| Compound | Symmetry | System | Theory | Remark | Result | measured |
|---|---|---|---|---|---|---|
| NaTbO2 | I41/amd | - | HSE06 | - | total magnetic moment per atom 1.50 Bohr magnetons per atom | - |
| monoclinic benzene (C₆H₆) | - | at 3 GPa | r2SCAN+rVV10 | - | calculated minimum direct energy gap 4.406 eV | - |
| hexagonal dinickel silicide | - | - | r2SCAN | - | N(E) within ~0.2 eV of EF 0.549 states/eV per atom | - |
| LiPtSn | F-43m | - | MACE-MPA-0 (machine-learned potential) | - | E_form -0.56 eV atom⁻¹ | - |
| Nb₃B₄ | Immm | - | r2SCAN | - | mean atomic volume 10.4 A^3/atom | volume = 10.97 Å³/atom (diffraction) |
| MgMnSi | P4/nmm | - | HSE06 | - | N(E) within ~0.2 eV of EF 0.287 states/eV per atom; spin polarization around the Fermi energy -17.16 %; maximum site-projected spin moment 4.147 μ_B | - |
| MoRu₂ | C2/m | +3% uniaxial strain along [100], other dimensions held | AM05 | - | N(E) within ~0.2 eV of EF 0.854 states/eV per atom; elastic strain energy 20.33 meV per atom; tension-positive uniaxial stress 14.76 GPa | - |
| Sc6TeS4 | C2/m | - | HSE06 | - | mean atomic volume 19.7 A^3/atom | - |
| Ag₂Cu₃ | R-3m | on the lattice of Rh2Cu3 | r2SCAN | - | ⟨dNN⟩ 2.507 Å; mean distance between the silver site and the 12 closest atoms 2.684 Å | - |
| CdMn2SSe2 | Imm2 | - | PBEsol+SOC | not the ground state | maximum site-projected spin moment 4.323 μ_B; maximum magnitude of the site-projected orbital moment 0.008 μ_B | - |
| C12H24N2S2 | P-1 | - | rVV10 | - | E_form -0.19 eV atom⁻¹ | - |
| Rb₃CoH₆ | Fm-3m | +1.2% biaxial strain in the (111) plane | MS2 | - | elastic strain energy 0.528 meV per atom; mean in-plane stress (negative in compression) 0.522 GPa | - |
| MoAu₂ | P6/mmm | - | r2SCAN+SOC | - | calculated band gap 0.00 eV | - |
| Fe₂AgSe₂ | I4/mmm | - | PBEsol | - | N(E) within ~0.2 eV of EF 0.689 states/eV per atom; spin polarization around the Fermi energy -17.93 %; maximum site-projected spin moment 1.892 μ_B; magnetocrystalline anisotropy energy (MAE, easy axis positive) 0.123 meV per atom; MAE per unit volume (positive for easy-axis anisotropy) 1.193 MJ/m³; orbital part of the moment on the most strongly magnetic element 0.053 μ_B | - |
| CoAu₅ | P4/mmm | - | EAM (force field) | - | mean atomic volume 16.0 A^3/atom | - |
| SrSc₄Ga₅ | P4/mmm | - | PBEsol | - | mean atomic volume 19.8 A^3/atom | - |
| InAlSb₂ | R3m | -2% biaxial strain in the (0001) plane | LDA | - | calculated minimum direct energy gap 0.233 eV | - |
| Mo3NbCN3 | Amm2 | - | PET-OMat-S (machine-learned potential) | - | frequency of the lowest Γ-point optical mode (negative values denote imaginary frequencies) 58.51 cm⁻¹ | - |
| sodium cyanide | R3m | - | r2SCAN | - | mean atomic volume 15.5 A^3/atom | - |
| W₅Al₂C₃ | R-3m | at 5 GPa | r2SCAN | - | volume change -1.921 % | - |
| La₄HF₃Cl₈ | Imm2 | at 0.5 GPa | HSE06+D3 | - | lattice parameter along the a axis 4.117 Å; lattice parameter b 25.59 Å; lattice parameter c 7.155 Å; crystal density 3.953 g/cm³; ⟨dNN⟩ 2.653 Å; minimum distance from H to its nearest neighbors 2.325 Å | - |
| CrPS₂ | C2/m | - | PBEsol | doubtful: it relaxed to a cell whose proportions differ from the given one's by over 8% | compression modulus 71 GPa | - |
| Y₃Zn₂Ga | P-3m1 | +1.6% biaxial strain in the (0001) plane | AM05 | - | N(E) within ~0.2 eV of EF 0.904 states/eV per atom | - |
| Mn₃FeCo₂Ni₆ | Pmm2 | - | MACE-MPA-0 (machine-learned potential) | without LO-TO splitting | maximum zone-center phonon frequency (no LO-TO splitting) 261 cm⁻¹ | - |